Simulation summary

crystal; space group; functional; average volume per atom [A^3/atom]; expt.
CaB2O4; Cc; DFT (PBE); 9; CaB2O4 (Pccn): volume = 10.35 Å³/atom (diffraction)
Cs2Pt3Te2O12; P-1; DFT (r2SCAN); 19; -
CdEuSi; P6₃mc, hexagonal; DFT (r2SCAN); 24; -
α-IrNa₂O₃; -; r2SCAN+rVV10; 11; -